r2SCAN+rVV10 gives Rb3SbTe4 (I-43m) a volume of 41.2 Å³ per atom.
r2SCAN gives YbPdAl2 (Cmcm) (spin polarization neglected) a bulk modulus of 77 GPa.
r2SCAN+rVV10 predicts that Tl4TeO5 (P21) has a net magnetic moment of 0.00 μB per atom.
r2SCAN+rVV10 predicts that RbFeOBr2 (Pbcm) has a density of 4.12 g/cm³, an energy above competing phases of 29 meV/atom and a cohesive energy of 3.87 eV/atom.
r2SCAN+U gives LiFePdF6 (R3) a formation energy of -2.34 eV per atom.
PBE gives Co2B (I4/mcm) a volume of 8.7 Å³ per atom. Experimentally, it has a volume of 8.85 Å³/atom (diffraction).
PBE predicts that VCoB8 (P21212) has a formation energy of -0.20 eV per atom.
r2SCAN with independent particles and HSE06's gap, where absorption reaches 1 per μm gives NaCuSe (P63/mmc) (gap: HSE06, wavelength: 808, thickness: 500) a photon energy at which absorption reaches 1 per μm of 1.15 eV.
PBE predicts that UCoGa (P-62m) has a volume of 16.6 Å³ per atom.
r2SCAN predicts that Th3NbIn2Sn3 (Cmcm) has a density of 9.48 g/cm³, a cohesive energy of 4.77 eV/atom and a states at Fermi level of 0.377 per eV per atom.
r2SCAN gives Ba2Fe2O5 (P21) a lead of parallel spins over the best other order of -336 meV per magnetic atom.
r2SCAN gives Cu3Pd2O5 (P42/m) a net magnetic moment of 0.00 μB per atom.